{"compound": "L12 PdCu3", "space_group": "Pm-3m", "method": "hybrid DFT (HSE06)", "lattice constant a [Å]": 3.713, "experimental value": "a = 3.65 Å (L1_2)"}
{"compound": "orthorhombic Ca10Ge16B6O51", "space_group": "Pba2, #32", "method": "DFT (PBEsol)", "lattice constant a [Å]": 15.084, "lattice constant b [Å]": 26.324, "lattice constant c [Å]": 4.724}
{"compound": "trigonal trimagnesium diantimonide (Mg3Sb2)", "space_group": "P-3m1, #164", "method": "DFT (r2SCAN)", "energy of formation [eV per atom]": -0.49, "experimental value": "formation enthalpy = -68.1 kcal/mol"}
{"compound": "tetragonal ferrous telluride", "space_group": "P4/nmm, #129", "method": "PBE+D3", "lattice constant a [Å]": 3.603, "lattice constant c [Å]": 6.296, "experimental value": "a = 3.82, c = 6.29 Å (295 K, powder X-ray diffraction)"}
{"compound": "layered perovskite SRO214", "method": "DFT (PBEsol)", "lattice constant a [Å]": 3.829, "lattice constant c [Å]": 12.686, "experimental value": "a = 3.87, c = 12.74 Å (K2NiF4 type)"}
{"compound": "grossular (Ca3Al2Si3O12)", "method": "B3LYP", "elastic constant C33 [GPa]": 306, "elastic constant C44 [GPa]": 102, "elastic constant C66 [GPa]": 102, "experimental value": "C44 = 102.9 GPa (grossular garnet, single crystal, 300 K)"}
{"compound": "beta-Ga2O3", "space_group": "C2/m", "system": "on the r2SCAN structure", "method": "G0W0@r2SCAN", "calculated least direct gap [eV]": 4.92, "experimental value": "smallest direct gap = 4.9 eV (β, ARPES)"}
{"compound": "triclinic strontium lithium aluminum nitride (LiSrAl3N4)", "space_group": "P-1, #2", "system": "at the r2SCAN geometry", "method": "TASK", "calculated band gap [eV]": 4.30, "experimental value": "optical gap = 4.7 eV"}
{"compound": "NaCl-type thulium monoarsenide", "method": "r2SCANh", "energy of formation [eV per atom]": -1.82, "experimental value": "formation enthalpy = -72.8 kcal/mol (NaCl structure)"}
{"compound": "rhombohedral lithium orthomolybdate (Li2MoO4)", "space_group": "R-3, #148", "method": "rev-vdW-DF2", "calculated least direct gap [eV]": 4.37}
{"compound": "tetragonal cobaltous fluoride (CoF2)", "space_group": "P42/mnm, #136", "method": "optB88-vdW", "elastic constant C33 [GPa]": 191, "elastic constant C44 [GPa]": 33.6, "elastic constant C66 [GPa]": 84.7}
{"compound": "CoSn-type RhPb", "method": "MS2", "energy of formation [eV per atom]": -0.10, "experimental value": "formation enthalpy = -33 kJ/mol (high-temperature direct synthesis calorimetry)"}